{"compound": "ordered GaTe0.25Se0.5S0.25", "space_group": "P3m1", "system": "+1.5% biaxial strain in the (0001) plane", "method": "HSE06", "theoretical band gap [eV]": 1.08}
{"compound": "VMoS4", "space_group": "P-6m2", "method": "PBE", "remark": "doubtful: it includes the strain energy of another functional's geometry", "formation energy [eV per atom]": -0.94}
{"compound": "Li3Co4O4F3", "space_group": "I4/mmm", "system": "+2% biaxial strain in the (001) plane", "method": "PBE", "volume [Å³ per atom]": 9.4}
{"compound": "Hg3Cd3STe5", "space_group": "Pmmm", "method": "PBE", "density of states within about 0.4 eV of the Fermi level [states/eV per atom]": 0.373}
{"compound": "Co4NiSi10", "space_group": "C2/m", "method": "r²SCAN", "formation energy [eV per atom]": -0.43}
{"compound": "Si2GeO6", "space_group": "C2", "system": "+1.2% biaxial strain in the (001) plane", "method": "PBE", "remark": "doubtful", "hole mass (harmonic mean over directions) [m_e]": 3.247}
{"compound": "Sr2TiNbO6", "space_group": "P4/mmm", "method": "PBEsol", "volume [Å³ per atom]": 12.4}
{"compound": "wurtzite BP", "space_group": "P63mc", "method": "LDA", "theoretical smallest direct gap [eV]": 2.729, "experimental value": "BP (F-43m): smallest direct gap 4.25 eV (film, photo- and electroreflectance)"}
{"compound": "MnFe", "space_group": "P-6m2", "method": "LDA", "remark": "without LO-TO splitting", "highest zone-center phonon [cm⁻¹]": 286}
{"compound": "MnFe2Ga", "space_group": "I4/mmm", "system": "+2.25% biaxial strain in the (001) plane, other dimensions held", "method": "PBEsol", "theoretical band gap [eV]": 0.00}
{"compound": "ordered YIn0.5Ga0.5O3", "space_group": "R3", "system": "at 16 GPa", "method": "r²SCAN", "electron effective mass [electron masses]": 0.39}
{"compound": "PtAg5", "space_group": "P-3m1", "method": "PBEsol", "density of states within about 0.2 eV of the Fermi level [states/eV per atom]": 0.301}
{"compound": "KAuS5", "space_group": "Ibam", "method": "HSE06@PBE", "theoretical smallest direct gap [eV]": 2.699}
{"compound": "dicalcium nitride", "space_group": "R-3m", "method": "r²SCAN", "volume [Å³ per atom]": 24.1, "experimental value": "volume 24.02 Å³/atom (298 K, diffraction)"}
{"compound": "ordered CdS0.75Te0.25", "space_group": "Cm", "method": "mBJ", "electron effective mass [electron masses]": 0.23}
{"compound": "La2WS6", "space_group": "R-3", "method": "optB88-vdW", "elastic constant C44 [GPa]": 31.71}
{"compound": "tantalum", "space_group": "Im-3m", "method": "optB88-vdW", "elastic constant C44 [GPa]": 72.93, "Poisson's ratio (Hill average)": 0.354, "longitudinal speed of sound in a polycrystal [km/s]": 4.170, "transverse speed of sound in a polycrystal [km/s]": 1.985, "elastic Debye temperature [K]": 252.8, "experimental value": "C44 82.6 GPa (cubic, single crystal, 298 K), Poisson's ratio 0.34 (polycrystal, 295 K), longitudinal speed of sound 4.1 km/s (polycrystal, 293 K), transverse speed of sound 2.03 km/s, Debye temperature 247 K (extrapolated to infinite temperature)"}
{"compound": "fcc indium", "method": "r²SCAN", "density of states within about 0.2 eV of the Fermi level [states/eV per atom]": 0.434, "mean Fermi velocity [10⁵ m/s]": 15.21, "elastic constant C11 [GPa]": 43.09, "elastic constant C12 [GPa]": 43.70, "elastic constant C44 [GPa]": 7.18}
{"compound": "C40 tungsten disilicide", "method": "PBE", "volume [Å³ per atom]": 13.6, "experimental value": "WSi2 (I4/mmm): volume 13.48 Å³/atom (diffraction)"}
{"compound": "L12 Pd3Sn", "space_group": "Pm-3m", "method": "PBEsol", "remark": "doubtful: differences from other cells or methods may come from unequal k-meshes, smearings or other settings", "shear modulus (Hill average) [GPa]": 65.96, "Young's modulus (Hill average) [GPa]": 175.7, "elastic constant C11 [GPa]": 238.9, "elastic constant C12 [GPa]": 141.4, "elastic constant C44 [GPa]": 80.81, "Poisson's ratio (Hill average)": 0.332}
{"compound": "Sr2ZrSnO6", "space_group": "I4/m", "system": "+2.25% biaxial strain in the (001) plane", "method": "PBEsol", "electron effective mass [electron masses]": 0.51}
{"compound": "GeHgSTe", "space_group": "P4/mmm", "method": "RPBE", "density of states within about 0.2 eV of the Fermi level [states/eV per atom]": 0.248}
{"compound": "MgCdV3O8", "space_group": "P6_3mc", "method": "r²SCAN", "magnetic moment [μB per atom]": 0.23}
{"compound": "CdTiNSb", "space_group": "P3m1", "method": "TPSS", "hole mass (harmonic mean over directions) [m_e]": 0.984}
{"compound": "ordered WS1.5Se0.5", "system": "nanosheet, +1% biaxial strain in its plane", "method": "PBE0@PBE", "theoretical band gap [eV]": 2.77}
{"compound": "Sr2OSe", "space_group": "R-3m", "system": "on the lattice of Sr2OTe", "method": "GW (G₀W₀@PBE)", "theoretical smallest direct gap [eV]": 3.015}
{"compound": "Ag9InSnSb", "space_group": "P4mm", "system": "+1.6% uniaxial strain along [110]", "method": "PBEsol", "theoretical band gap [eV]": 0.00}
{"compound": "SnSi4C5", "space_group": "I-4m2", "system": "at 15 GPa", "method": "PBEsol", "change in volume [%]": -6.317}
{"compound": "MnOBr", "system": "nanosheet", "method": "r²SCAN", "mean distance to the nearest neighbour [Å]": 2.148, "height between the outermost atoms [Å]": 5.447, "lattice constant a [Å]": 3.402, "lattice constant b [Å]": 3.806, "mean distance from the Mn site to its 4 nearest neighbours [Å]": 2.033}
{"compound": "delta-Ni2Al3", "space_group": "P-3m1", "method": "PET-OMat-S (machine-learned potential)", "lowest optical phonon at the zone centre (negative if imaginary) [cm⁻¹]": 193.1}
{"compound": "Ca2CdSnCl8", "space_group": "P4mm", "method": "PBE+D3(BJ)", "volume [Å³ per atom]": 27.2}
{"compound": "ordered GaP0.25As0.75", "space_group": "R3m", "method": "PBE", "remark": "without LO-TO splitting", "highest zone-center phonon [cm⁻¹]": 344}